DFT results

r²SCAN+rVV10 with independent particles and G0W0's gap gives NaNbTe2 (P63/mmc) an electronic permittivity by independent particles of 12.92 and a spread of the onset of absorption between polarisations of 0.44 eV.

an independent-particle absorption spectrum (r²SCAN, shifted to HSE06's gap) predicts that SiBCP (R3m) has an electronic permittivity by independent particles of 7.46, a long-wave birefringence by independent particles of 0.044, a long-wave refractive index by independent particles of 2.73, a spread of the onset of absorption between polarisations of 0.69 eV and a calculated height of the onset of absorption above the band gap of 1.46 eV.

r²SCAN with independent particles and HSE06's gap gives F3SSbSn (P1, No. 1) an electronic permittivity by independent particles of 4.29, a Abbe number of 14.6, a spread of the onset of absorption between polarisations of 0.55 eV, a limiting solar efficiency of a film 500 nm thick of 1.1 % and an absorption coefficient at 589 nm of 0.00 per μm.

r²SCAN with independent particles and HSE06's gap gives the cesium rubidium bromide CsRbBr6 (R-3m, No. 166) an electronic permittivity by independent particles of 4.06, a spread of the onset of absorption between polarisations of 0.01 eV, a limiting solar efficiency of a film 500 nm thick of 2.0 % and an absorption coefficient at 589 nm of 0.00 per μm.

an independent-particle absorption spectrum (r²SCAN, shifted to HSE06's gap) predicts that the lithium silver oxide LiAg3O2 (Ibam, No. 72) has an electronic permittivity by independent particles of 6.29, a long-wave birefringence by independent particles of 0.061, a long-wave refractive index by independent particles of 2.51, a spread of the onset of absorption between polarisations of 0.35 eV and a calculated height of the onset of absorption above the band gap of 0.57 eV.

r²SCAN+rVV10 with independent particles and HSE06's gap gives AsCsKP2 (Fmmm, No. 69) an electronic permittivity by independent particles of 6.74, a spread of the onset of absorption between polarisations of 0.60 eV and an absorption coefficient at 589 nm of 41.80 per μm.

r²SCAN+rVV10 with independent particles and HSE06's gap gives wurtzstannite copper zinc tin sulfide an electronic permittivity by independent particles of 7.55, a spread of the onset of absorption between polarisations of 0.15 eV, a limiting solar efficiency of a film 500 nm thick of 31.1 % and an absorption coefficient at 589 nm of 7.84 per μm. As measured, Cu2ZnSnS4 (I-4) has an electronic permittivity of 7.2 (room-temperature ellipsometry).

r²SCAN+rVV10 with independent particles and r²SCAN+rVV10's gap predicts that the potassium thallium telluride KTlTe2 (P-6m2, No. 187) (gap: own, wavelength: 2000, thickness: 500) has an electronic permittivity by independent particles of 7.46.

r²SCAN+rVV10 with independent particles and HSE06's gap predicts that the cesium zinc arsenide CsZnAs (C2/m, No. 12) has an electronic permittivity by independent particles of 6.79, a spread of the onset of absorption between polarisations of 0.73 eV, a limiting solar efficiency of a film 500 nm thick of 21.6 % and an absorption coefficient at 589 nm of 1.92 per μm.

r²SCAN+rVV10 with independent particles and r²SCAN+rVV10's gap gives K2NiCl6 (Fm-3m) an electronic permittivity by independent particles of 5.92 and a spread of the onset of absorption between polarisations of 0.00 eV.

r²SCAN+rVV10 with independent particles and G0W0's gap predicts that the magnesium indium tin phosphide MgIn2SnP4 (I-4, No. 82) (gap: G0W0, wavelength: 589, thickness: 500) has an electronic permittivity by independent particles of 8.47.

an independent-particle absorption spectrum (r²SCAN, shifted to HSE06's gap) predicts that the sodium silver sulfide NaAg3S2 (Fd-3m, No. 227) has an electronic permittivity by independent particles of 6.72, a long-wave birefringence by independent particles of 0.000, a long-wave refractive index by independent particles of 2.59, a spread of the onset of absorption between polarisations of 0.00 eV and a calculated height of the onset of absorption above the band gap of 0.49 eV.

r²SCAN with independent particles and r²SCAN's gap gives zirconium(IV) selenide (Fd-3m, No. 227) an electronic permittivity by independent particles of 11.94 and a spread of the onset of absorption between polarisations of 0.00 eV.

r²SCAN+rVV10 with independent particles and r²SCAN+rVV10's gap gives the cadmium indium aluminum telluride CdInAlTe4 (I-4, No. 82) an electronic permittivity by independent particles of 8.46 and a spread of the onset of absorption between polarisations of 0.03 eV.

r²SCAN with independent particles and HSE06's gap predicts that the lithium titanium telluride Li2TiTe3 (C2/m, No. 12) (gap: HSE06, wavelength: 589, thickness: 500) has an electronic permittivity by independent particles of 15.87.

r²SCAN with independent particles and LDA's gap gives calcium indium sulfide (P-3m1, No. 164) (gap: own, wavelength: 589, thickness: 500) an electronic permittivity by independent particles of 6.38.

r²SCAN+rVV10 with independent particles and HSE06's gap gives CsGaSe2-mC16 (C2/c, No. 15) an electronic permittivity by independent particles of 4.53, a Abbe number of 16.5, a spread of the onset of absorption between polarisations of 0.07 eV, a limiting solar efficiency of a film 500 nm thick of 0.5 % and an absorption coefficient at 589 nm of 0.00 per μm.

r²SCAN+rVV10 with independent particles and HSE06's gap gives NaCuHfS3 (Cmcm) an electronic permittivity by independent particles of 7.20, a spread of the onset of absorption between polarisations of 1.01 eV, a limiting solar efficiency of a film 500 nm thick of 26.6 % and an absorption coefficient at 589 nm of 2.52 per μm.

r²SCAN with independent particles and HSE06's gap predicts that the lithium magnesium technetium nitride LiMg2TcN4 (Cmc21, No. 36) has an electronic permittivity by independent particles of 5.82, a Abbe number of 10.8, a spread of the onset of absorption between polarisations of 0.14 eV and an absorption coefficient at 589 nm of 0.00 per μm.

an independent-particle absorption spectrum (r²SCAN, shifted to HSE06's gap) predicts that I4K2Te (P4/mmm, No. 123) has an electronic permittivity by independent particles of 4.53, a spread of the onset of absorption between polarisations of 2.13 eV and a calculated height of the onset of absorption above the band gap of 1.62 eV.

r²SCAN with independent particles and HSE06's gap gives tantalum oxide phosphate (Pnma, No. 62) an electronic permittivity by independent particles of 3.20, a Abbe number of 29.2, a spread of the onset of absorption between polarisations of 0.60 eV and an absorption coefficient at 589 nm of 0.00 per μm.

r²SCAN+rVV10 with independent particles and HSE06's gap gives AgI2PSr2 (P63/mmc, No. 194) an electronic permittivity by independent particles of 5.83, a spread of the onset of absorption between polarisations of 1.52 eV, a limiting solar efficiency of a film 500 nm thick of 28.6 % and an absorption coefficient at 589 nm of 6.27 per μm.

r²SCAN+rVV10 with independent particles and HSE06's gap predicts that the lithium beryllium chloride LiBeCl3 (C2/m, No. 12) (gap: HSE06, wavelength: 589, thickness: 500) has an electronic permittivity by independent particles of 2.90.

r²SCAN+rVV10 with independent particles and HSE06's gap gives orthorhombic silicon(IV) sulfide (Ibam, No. 72) an electronic permittivity by independent particles of 4.30, a Abbe number of 27.3, a spread of the onset of absorption between polarisations of 0.35 eV, a limiting solar efficiency of a film 500 nm thick of 0.0 % and an absorption coefficient at 589 nm of 0.00 per μm.